Calculated properties

Hf2ZrCN (R3m), (11-20) surface, 9.7 Å film / DFT-r2SCAN / computed band gap: 0.00 eV
VB$_{2}$ (Cmmm, No. 65) / DFT-PBE / computed band gap: 0.00 eV; vs experimental value: VB2 (P6/mmm): band gap 0 eV (a metal, no gap)
InGaS3 (C2/m), (110) surface, 11.0 Å film / WC / computed band gap: 0.20 eV; vs experimental value: bulk InGaS3 (P61): band gap 2.73 eV (imaging spectroscopic ellipsometry)
LiInAsCl (R3m, No. 160) / HSE06@PBE / computed band gap: 1.61 eV